Computed values

CaNbO3(OH) [Pc] by DFT-HSE06 → calculated band gap 4.27 eV
cotunnite-type SrH2 [Pnma] by DD-r2SCANH with spin-orbit coupling → calculated band gap 5.26 eV
NaTl(IO3)2 [R3] by DFT-HSE06 → calculated band gap 4.34 eV
HgGaBSe4 [I-4] by r2SCAN+rVV10 → calculated band gap 1.55 eV
Ca3In2N4 [C2/c] by G0W0 with spin-orbit coupling → calculated band gap 2.01 eV
KNi2S3 [R-3m] by DFT-HSE06 → calculated band gap 1.45 eV
Ag3NbTe4 [P-43m] by r2SCAN+rVV10 → calculated band gap 1.18 eV
Cs3VO4 [I-43m] by DFT-HSE06 → calculated band gap 5.57 eV
Sr2FeRhO4 [I4/mmm] by DFT-HSE06 → calculated band gap 0.00 eV
Sb2Te3 [P-3m1] by DFT-HSE06 → calculated band gap 0.48 eV; vs experiment: Sb2Te3 (rhombohedral, R-3m): band gap = 0.3 eV
CuSe2Cl [P21/c] by DFT-HSE06 → calculated band gap 1.57 eV; vs experiment: optical gap = 1.6 eV (single crystal, 298 K, spectral reflectance)
CuFeGa2Te4 [P3m1] by r2SCAN+rVV10 → calculated band gap 0.00 eV
Mg3ScO3N [P4/mmm] by DD-r2SCANH → calculated band gap 2.81 eV
K2NaGaP2 [Ibam] by DD-r2SCANH with spin-orbit coupling → calculated band gap 2.71 eV
BiSbSeS2 [R3m] by DD-r2SCANH with spin-orbit coupling → calculated band gap 0.70 eV
KSnAs [P63mc] by DFT-HSE06 → calculated band gap 0.97 eV; vs experiment: band gap = 0.65 eV (powder, diffuse reflectance)
BaLa2O4 [Fd-3m] by DFT-HSE06 → calculated band gap 4.84 eV
RbBiHgSe3 [Cmcm] by DFT-HSE06 → calculated band gap 1.68 eV
KReN2 [P63/mmc] by DFT-r2SCAN → calculated band gap 0.00 eV
Ba2PbThO6 [R-3] by DD-r2SCANH with spin-orbit coupling → calculated band gap 4.19 eV
elpasolite Cs2NaSbCl6 by HSE06+D3 → calculated band gap 3.88 eV
NaTl2BiF6 [Fm-3m] by DFT-HSE06 → calculated band gap 4.93 eV
ScVPt [F-43m] by DFT-PBE → calculated band gap 0.00 eV
LiMg2Ge [Fm-3m] by DFT-r2SCAN → calculated band gap 0.00 eV